Computed values

crystal	space group	case	observed	theory	remark	result
anti-CdCl2-type Y$_{2}$C(11$\bar{2}$0) surface	-	5.4 Å slab	-	DFT (PBE)	-	mean distance to the closest neighbouring atom 2.312 Å; slab thickness between the outermost nuclei 3.574 Å; minimum distance between any two atoms 2.276 Å
alpha-cristobalite GeO2	P41212	(001) surface, 9.1 Å film	-	HSE03	-	ionisation energy 9.17 eV
gamma-AgI	-	-	band gap 2.8 eV (zincblende)	RPBE	-	theoretical energy gap 1.72 eV
Si(110) surface	C2/m	6.5 Å film with H-terminated surfaces	-	PET-OMAD-S (machine-learned potential)	-	surface energy referenced to the bulk and molecular H$_{2}$ 0.094 J/m2
FeAlF$_{5}$(100) surface	Immm	9.0 Å slab	-	RPBE	-	max. atomic spin moment m$_{s}$ 3.588 Bohr magnetons
GaAlO$_{3}$	R$\bar{3}$	-	GaAlO3 (alloy, R-3c): band gap 6.45 eV (film, XPS energy-loss onset)	DFT (PBE)	-	theoretical energy gap 3.77 eV
AgInI4	P2/m	sheet, 2 layers	-	PBE+D3(BJ)	-	energy of cleavage 0.25 J/m2
ordered Ge$_{0.5}$Si$_{0.5}$O$_{2}$(100) surface	Pmn2$_{1}$	7.0 Å slab	-	DFT (PBE)	-	theoretical minimum vertical band gap 0.949 eV
β-Si$_{3}$N$_{4}$(0001) surface	-	5.8 Å slab	Si3N4 (phase not stated): mean surface energy 1.8 J/m² (powder, clean, not oxidised)	DFT (PBEsol)	-	γ$_{surf}$ 2.80 J/m2
Ti2CN	R-3m	(11-20) surface, 7.6 Å film	-	DFT (PBE)	-	γ$_{surf}$ 3.11 J/m2
Au2AlSn	P-6m2	-	-	DFT (PBEsol)	-	ΔE$_{f}$ -0.25 eV/atom
Ru2PSb	Pmn21	(010) surface, 19.4 Å film	-	PET-OMAD-S (machine-learned potential)	-	γ$_{surf}$ 1.35 J/m2
TiMoSi$_{2}$	Pmn2$_{1}$	-	-	r2SCAN meta-GGA	-	ΔE$_{f}$ -0.52 eV/atom
B$_{2}$CSe	R3m	-	-	DFT (PBE)	-	lattice parameter a 2.964 Å
NbWS$_{4}$	P$\bar{6}$m2	neutral niobium antisite on the tungsten site, relative to the pure elements, supercell of 24 atoms	-	PBE+D3(BJ)	-	E$_{f}$ -0.70 eV
Li$_{2}$S$_{3}$	Cmc2$_{1}$	-	-	DFT (PBE)	-	hole effective mass (harmonic mean over directions) 1.175 m_e
alpha-Ga$_{2}$O$_{3}$(0001) surface	-	4.5 Å slab	bulk Ga2O3 (α, corundum, R-3c): band gap 5.1 eV	PBE+D3(BJ)	-	theoretical energy gap 2.45 eV
Mo$_{2}$WSn$_{6}$	C222	-	-	DFT-LDA	-	ΔE$_{f}$ 0.20 eV/atom
L21 Co$_{2}$FeSi(110) surface	-	4.0 Å slab	-	DFT-LDA	-	mean density of states in a window of roughly ±0.2 eV centred on E$_{F}$ 0.844 states/eV per atom; spin polarisation near the Fermi level -29.99 %; max. atomic spin moment m$_{s}$ 2.789 Bohr magnetons
Zr$_{5}$C$_{2}$N$_{3}$	C2/m	-	-	DFT (PBEsol)	-	ΔE$_{f}$ -1.60 eV/atom
WSiC$_{2}$	P3m1	nitrogen incorporated on the carbon sublattice (next to 3 Si and 1 W), site fraction 1/16	-	AM05	-	mean density of states in a window of roughly ±0.4 eV centred on E$_{F}$ 0.329 states/eV per atom
ordered SnS$_{1.5}$Se$_{0.5}$	Ima2	arsenic incorporated on the selenium sublattice, site fraction 1/4	-	DFT-LDA	doubtful	substitution energy E$_{sub}$ 1.60 eV
LiAg$_{3}$	I4/mmm	-	-	WC	-	mean density of states in a window of roughly ±0.4 eV centred on E$_{F}$ 0.278 states/eV per atom
MnS	Cmc2$_{1}$	-	MnS (Fm-3m): ordered moment 4.54 μB (for Mn, at 4.2 K, by neutron diffraction)	r2SCAN+rVV10	-	max. atomic spin moment m$_{s}$ 4.076 Bohr magnetons